Simulation summary

cubic Pb$_{2}$FeWO$_{6}$ in Fm$\bar{3}$m, cubic by DFT (LDA) -> magnetic moment 0.40 μB/atom
Cs2NiF5 in P4/mmm by DFT-PBEsol -> magnetic moment 0.00 μB/atom
trigonal Fe$_{2}$Si (diiron silicide) in P$\bar{3}$m1, trigonal, shear strain of +2.25% between the [0001] and [11$\bar{2}$0] directions by DFT-PBEsol -> magnetic moment 0.67 μB/atom
rhombohedral RbCeS$_{2}$ in R$\bar{3}$m, rhombohedral, +1.2% [1$\bar{1}$00] uniaxial strain by PBEsol+SOC -> magnetic moment 0.24 μB/atom
tetragonal ScMnPt$_{2}$ in I4/mmm, tetragonal by DFT-HSE06 -> magnetic moment 1.15 μB/atom
tetragonal SrRuO$_{3}$ (monostrontium ruthenate) in I4/mcm, tetragonal, -1% [001] uniaxial strain by DFT-HSE06 -> magnetic moment 0.40 μB/atom; vs experiment: unstrained SrRuO3 (orthorhombic perovskite, Pnma): saturation moment per atom = 0.28 μB
InMnGaF6 in P312, +3% biaxial strain in the (0001) plane by DFT-HSE06 -> magnetic moment 0.56 μB/atom
rhombohedral MnZrF$_{6}$ (manganese hexafluorozirconate) in R$\bar{3}$, rhombohedral, in the MnVF$_{6}$ lattice by DFT-r2SCAN -> magnetic moment 0.62 μB/atom
D019 Fe$_{3}$Ga in P6$_{3}$/mmc, hexagonal, +0.8% [0001] uniaxial strain by DFT (LDA) -> magnetic moment 1.32 μB/atom
Fe5Ga in C2/m, +0.8% uniaxial strain along [010] by DFT-r2SCAN -> magnetic moment 2.10 μB/atom
monoclinic Ba$_{2}$V$_{3}$O$_{9}$ in P2$_{1}$, monoclinic, biaxially strained by +1% in the (001) plane by DFT-HSE06 -> magnetic moment 0.07 μB/atom
tetragonal Sm$_{2}$SbO$_{2}$ in I4/mmm, tetragonal by DFT-r2SCAN -> magnetic moment 2.04 μB/atom
monoclinic VSeTe in C2/m, monoclinic by DFT-PBEsol -> magnetic moment 0.17 μB/atom
orthorhombic ordered Ti$_{0.75}$Zr$_{0.25}$ in Cmmm, orthorhombic, in the Sc$_{3}$Zr lattice by DFT-HSE06 -> magnetic moment 0.88 μB/atom
YFe2GeSi in I4mm by DFT-HSE06 (remark: doubtful: the run may have ended in a false, metastable or unconverged electronic or spin state) -> magnetic moment 0.51 μB/atom
Ag3PdNi in P2/m by DFT (LDA) (remark: doubtful) -> magnetic moment 0.00 μB/atom
tetragonal La$_{2}$Mn$_{2}$O$_{3}$S$_{2}$ in I4/mmm, tetragonal, in the La$_{2}$Fe$_{2}$O$_{3}$S$_{2}$ lattice by DFT-PBEsol -> magnetic moment 0.83 μB/atom
cubic ScMnNiPt in F$\bar{4}$3m, cubic, in the ScMnRhPt lattice by DFT-r2SCAN -> magnetic moment 1.25 μB/atom
Ba2LaRuO6 in R-3, +1% uniaxial strain along [0001] by TASK (remark: not the ground state) -> magnetic moment 0.30 μB/atom
orthorhombic Mn$_{5}$Ru in Cmmm, orthorhombic by DFT-r2SCAN (remark: doubtful: it relaxed to a cell whose proportions differ from the given one's by over 8%) -> magnetic moment 1.56 μB/atom
monoclinic NiFe in C2/m, monoclinic by DFT-HSE06 (remark: doubtful: it relaxed to a cell whose proportions differ from the given one's by over 8%) -> magnetic moment 2.07 μB/atom; vs experiment: Fe0.5Ni0.5 (alloy, Fm-3m): saturation moment per atom = 1.65 μB (magnetisation)
tetragonal FeNi$_{2}$MgN in P4/mmm, tetragonal by DFT-PBEsol -> magnetic moment 0.22 μB/atom
inverse Heusler Fe$_{2}$NiGa by HSEsol -> magnetic moment 1.45 μB/atom; vs experiment: saturation moment per atom = 1.222 μB (inverse Heusler, Hg2CuTi type, SQUID magnetometry)
orthorhombic CuGeO3 in Pmma by MS0 (remark: not the ground state) -> magnetic moment 0.20 μB/atom
Fe$_{2}$PbO$_{4}$ spinel by DFT-r2SCAN (remark: not the ground state) -> magnetic moment 1.41 μB/atom
Ni5Ag in P4/mmm, on the lattice of Ni5Cu by PBEsol+SOC -> magnetic moment 0.44 μB/atom
monoclinic MnNb$_{2}$O$_{6}$ (manganese(II) niobate) in C2/m, monoclinic by r2SCAN+rVV10 -> magnetic moment 0.56 μB/atom
tetragonal CaNiMnGe$_{2}$ in I$\bar{4}$m2, tetragonal by DFT-r2SCAN -> magnetic moment 0.69 μB/atom
orthorhombic Ni$_{5}$Ag$_{3}$ in Cmmm, orthorhombic, in the Pd$_{5}$Ag$_{3}$ lattice by DFT-PBEsol -> magnetic moment 0.35 μB/atom
hexagonal VSe (vanadium(II) selenide) in P6$_{3}$/mmc, hexagonal, -2% [0001] uniaxial strain by r2SCAN+SOC (remark: not the ground state) -> magnetic moment 1.48 μB/atom
hexagonal TiGe in P$\bar{6}$m2, hexagonal by r2SCAN+rVV10 -> magnetic moment 0.50 μB/atom
tetragonal MnAu$_{4}$ in I4/m, tetragonal by BEEF-vdW -> magnetic moment 0.85 μB/atom; vs experiment: saturation moment per atom = 0.83 μB (Ni4Mo type, extrapolated to 0 K)